LAK predicts that Sr$_{2}$MgIrO$_{6}$ in Fm$\bar{3}$m, cubic has a density of electronic states g(E) within roughly 0.2 eV on either side of the Fermi level of 0.706 states/eV per atom.
DFT-r2SCAN predicts that CdZn$_{2}$Sb$_{2}$ in P$\bar{3}$m1, trigonal has a density of electronic states g(E) within roughly 0.2 eV on either side of the Fermi level of 0.226 states/eV per atom.
DFT-PBE gives CdSiCS in P3m1, trigonal (-1% uniaxial strain along [0001]) (remark: without LO-TO splitting) a maximum zone-center phonon frequency (no LO-TO splitting) of 613 1/cm.
PBE0@PBE predicts that RbPbI2Br in P4/mmm (at 3 GPa) has a theoretical minimum vertical band gap of 2.176 eV.
revTPSS predicts that Hg$_{5}$SeTe$_{4}$ in I4/mmm, tetragonal (on the lattice of Pb5SeTe4) has a density of electronic states g(E) within roughly 0.2 eV on either side of the Fermi level of 0.753 states/eV per atom.
DFT-PBEsol predicts that YScTa$_{2}$O$_{8}$ in P2, monoclinic has a m$_{e}$* of 2.61 m_e.
DFT-PBEsol gives HgZnSSe in P3m1, trigonal (remark: doubtful) a c lattice constant of 20.39 Å.
DFT (LDA) predicts that Ni6Ge2P in P-62m (at 4 GPa) has a volume of 10.8 Å³ per atom.
HSE06+D3(BJ) gives HgZnSe$_{2}$ in P3m1, trigonal (+2% uniaxial strain along [0001]) a theoretical band gap of 0.71 eV.
DFT (LDA) predicts that ZnCNi$_{3}$ in Pm$\bar{3}$m, cubic has a K$_{0}$ of 245 GPa.
MACE-MPA-0 (machine-learned potential) gives TiSiO$_{4}$ (titanium orthosilicate) in I$\bar{4}$, tetragonal a volume of 19.3 Å³ per atom.
DFT-PBEsol predicts that enargite-type copper selenophosphate has a volume of 20.0 Å³ per atom. In experiments on it, the volume is 20.39 Å³/atom (diffraction).